DFT results

Within HSE06, AgMoO2(AsO4) [No. 61] is found to have a calculated direct gap Eg^dir of 2.90 eV. LiBaF3 [Pm-3m] was studied in HSE06, where its calculated direct gap Eg^dir equals 8.78 eV. In experiments on it, the optical gap is 10.08 eV (single crystal, VUV absorption edge). BeSi2As2 [No. 119] was studied in r2SCAN, where its calculated direct gap Eg^dir equals 0.79 eV. LiSrP [No. 62] was studied in HSE06, where its calculated direct gap Eg^dir equals 1.89 eV. CsPCl6 [No. 15] was studied in HSE06, where its calculated direct gap Eg^dir equals 3.27 eV. 3R-AgScO2 was studied in HSE06, where its calculated direct gap Eg^dir equals 4.16 eV and its ρ equals 5.54 g/cm^3. Within HSE06, Sc2(CO3)F4 [No. 38] is found to have a calculated direct gap Eg^dir of 6.66 eV and a ρ of 2.67 g/cm^3. Within r2SCAN, Ca2TaN3 [C2/m] is found to have a calculated direct gap Eg^dir of 1.74 eV. Within r²SCAN+D4, baddeleyite-type tantalum oxynitride is found to have a calculated direct gap Eg^dir of 2.58 eV. As measured, it has a smallest direct gap of 2.67 eV (powder, optical). Within HSE06, Al(H2PO2)3 [No. 148] is found to have a calculated direct gap Eg^dir of 7.66 eV. indium telluride chloride [No. 12] was studied in HSE06, where its calculated direct gap Eg^dir equals 1.70 eV. Ni2CoWO6 [R3] was studied in r2SCAN, where its calculated direct gap Eg^dir equals 1.12 eV. Li2TiGeO5 [No. 1] was studied in HSE06, where its calculated direct gap Eg^dir equals 5.57 eV. Within HSE06, spinel cadmium aluminate is found to have a calculated direct gap Eg^dir of 4.48 eV. sodium hexachlorohafnate [No. 162] was studied in HSE06, where its calculated direct gap Eg^dir equals 5.55 eV. InGaTeO6 [No. 149] was studied in HSE06, where its calculated direct gap Eg^dir equals 3.61 eV, its ρ equals 6.61 g/cm^3 and its energy relative to competing phases equals 15 meV per atom. Within HSE06, NaAuAs2I8 [No. 5] is found to have a calculated direct gap Eg^dir of 2.31 eV. Within r²SCAN+rVV10, Na(NH3)I [No. 11] is found to have a calculated direct gap Eg^dir of 4.06 eV. NO2Br [No. 59] was studied in HSE06, where its calculated direct gap Eg^dir equals 3.73 eV. Within HSE06, indium selenide bromide [No. 156] is found to have a calculated direct gap Eg^dir of 2.30 eV. Within HSE06, ZrSe3 [P21/m] is found to have a calculated direct gap Eg^dir of 1.38 eV. Li2Mg2O3 [No. 164] was studied in HSE06, where its calculated direct gap Eg^dir equals 6.11 eV, its ρ equals 3.00 g/cm^3 and its energy relative to competing phases equals 192 meV per atom. Rb2Pt3Te4 [No. 69] was studied in HSE06, where its calculated direct gap Eg^dir equals 1.62 eV. Within HSE06, BaCuSbTe3 [No. 31] is found to have a calculated direct gap Eg^dir of 1.07 eV. zinc imide [No. 29] was studied in HSE06, where its calculated direct gap Eg^dir equals 1.95 eV. Within r²SCAN+rVV10, ZrSb2S5 [No. 12] is found to have a calculated direct gap Eg^dir of 0.28 eV. Within HSE06, BiSI [P4/nmm] is found to have a calculated direct gap Eg^dir of 1.05 eV. When BiSI (Pnma) is measured, the smallest direct gap is 1.63 eV (room-temperature photoluminescence peak). Within HSE06, (AsI3)(PI3) [No. 143] is found to have a calculated direct gap Eg^dir of 2.70 eV. CdCrS2 [No. 24] was studied in HSE06, where its calculated direct gap Eg^dir equals 1.62 eV. Within HSE06, SrCoO2 [Fmmm] is found to have a calculated direct gap Eg^dir of 2.73 eV. Within HSE06, Zn4AsTe2Br [No. 82] is found to have a calculated direct gap Eg^dir of 2.23 eV. Within HSE06, rubidium lead tribromide [No. 127] is found to have a calculated direct gap Eg^dir of 2.45 eV.